First-principles data

H4CuO2F2 (space group C2/m) / r²SCAN+rVV10 / lattice constant a 6.339 Å / lattice constant b 7.299 Å / lattice constant c 3.209 Å / density 3.200 g/cm³ / mean distance to the nearest neighbour 1.230 Å / β of the conventional cell 105.9 ° [experimental value: b = 7.397, c = 3.301 Å (single crystal, single-crystal X-ray diffraction, on the paper's own axes), density 2.93 g/cm³ (monoclinic, 298 K)]
Cu3Ag (space group Pmmn) / r²SCAN+SOC / density of states within about 0.2 eV of the Fermi level 0.317 states/eV per atom
Zr$_4$C$_3$O (space group #166) / SevenNet-0 (machine-learned potential) (remark: without LO-TO splitting) / top optical phonon 615 cm⁻¹
Cs$_3$InF$_4$ (space group #160) / AM05 / mean electron mass 0.67 electron masses
Sc3Pd2In4 (space group P-6) / DFT-PBEsol (remark: without LO-TO splitting) / top optical phonon 219 cm⁻¹
Ni$_2$VAl (space group #225) / DFT (LDA) / density of states within about 0.2 eV of the Fermi level 0.942 states/eV per atom / mean Fermi velocity 2.345 10⁵ m/s
LaCoAs (space group #109) / r²SCAN+rVV10 (remark: doubtful: a missing or small moment may come from starting with too little spin, or none) / energy of formation -0.88 eV per atom
Ta$_7$NbC$_4$ (space group #6) / HSEsol / theoretical band gap 0.00 eV
HfTa$_4$W$_5$ (space group #123) / LDA (VWN) / theoretical band gap 0.00 eV
Hg$_3$STe$_2$ (space group #44) / Stillinger-Weber (force field) / lowest optical phonon at the zone centre (negative if imaginary) 46.94 cm⁻¹
Sr$_2$VNbO$_6$ (space group #12), ferromagnetic / vdW-DF (remark: doubtful) / volume 13.0 Å³ per atom
WAlO$_4$ (space group #65) / BEEF-vdW / volume 10.2 Å³ per atom [experimental value: WAlO4 (C2/m): volume 9.78 Å³/atom (diffraction)]
Hf$_2$ZrSiSe$_8$ (space group #111) / SevenNet-0 (machine-learned potential) / bulk modulus 90 GPa
yttrium tantalate (YTaO$_4$) (space group #36), -3% uniaxial deformation along [001] / DFT-PBEsol / theoretical smallest direct gap 3.764 eV [experimental value: unstrained YTaO4 (C2/c): optical gap 5.0 eV (single crystal, absorption edge from Tauc plots of polarized transmittance)]
LaLuAu₂O₆ (space group R32) / MS2 (remark: doubtful: it includes the strain energy of another functional's geometry) / energy of formation -1.66 eV per atom
C3H5AuClN (space group P21/m), at 4 GPa / rVV10 (remark: doubtful: the cell isn't fully relaxed) / hole mass (harmonic mean over directions) 2.414 m_e